Computed values

crystal	space group	system	theory	calculated energy band gap [eV]	experimental value
Ba2 F1 N1	No. 166	-	DFT-HSE06	1.85	-
Al2 Hg1 S4	No. 112	-	an optimally tuned hybrid with spin-orbit coupling	3.45	-
Pb1 Pt2 Sn1 Ti2	No. 115	-	r²SCAN+rVV10	0.93	-
hafnium molybdate	No. 21	-	DFT-HSE06	1.41	-
Ba3 Cu4 F3 La1 O1 Se4	No. 2	-	DFT-HSE06	2.53	-
CsRh40Te8	P4/mmm	-	r²SCAN+rVV10	0.00	-
Bi1 K2 S2	No. 14	-	DFT-HSE06	2.24	-
monoclinic Gd₂MoO₆	-	-	DFT-r2SCAN	2.42	band gap 3.28 eV (powder, absorption edge from reflection spectrum)
Be1 S2 Zn1	No. 122	-	DFT-HSE06	4.12	-
rutile titania	No. 136	-	DD-r²SCANH	3.45	band gap 2.98 eV (powder, diffuse reflectance)
Ge2 O4 Ti1	No. 135	-	DFT-HSE06	1.59	-
tetragonal lead(II,IV) oxide	-	start: r²SCAN	GW (G₀W₀@r²SCAN)	2.60	band gap 2.14 eV (red lead)
Be1 Cd1 Te2	No. 122	-	DFT-HSE06	2.66	-
Ca2 O10 Pb1 Si2 Sn1	No. 4	-	DFT-HSE06	3.19	-
B3 Ca4 N6 Na1	No. 166	-	DD-r²SCANH	4.36	-
chromium(VI) oxide	No. 40	-	an optimally tuned hybrid	3.82	band gap 2.0 eV
Ag16 Ge8 Hg7 Pd1 S32	No. 1	-	r²SCANh	1.56	-
F5 Ga1 Pb1	No. 19	-	DD-r²SCANH with spin-orbit coupling	8.17	-
Mg31BeSe31S	Cm	-	HSEsol	3.57	-
Al2 C3 Li3 Sc1	No. 44	-	TASK	1.51	-
Rh2 Sn1 Te1	No. 14	-	DFT-HSE06	0.00	-
B1 C2 Sc2	No. 139	-	DFT-r2SCAN	0.00	-
Cu1 Ga1 S12 Zn10	No. 157	-	an optimally tuned hybrid with spin-orbit coupling	2.24	-
barium pyroarsenate	No. 62	-	DFT-HSE06	5.67	-